Computed values

- PbSe (space group F-43m): PBEsol V/N 38.9 A^3/atom [lab value: PbSe (Fm-3m): volume = 28.67 Å³/atom (298 K, diffraction)]
- 1T-tin diselenide (space group P-3m1): MACE-MPA-0+D3(BJ) (machine-learned potential) V/N 25.8 A^3/atom [lab value: volume = 25.64 Å³/atom (diffraction)]
- GaAlO₃ (space group R-3), under 8 GPa: PBE V/N 9.1 A^3/atom
- Fe₆PtNi (space group P4/mmm): PBE+rVV10L V/N 12.2 A^3/atom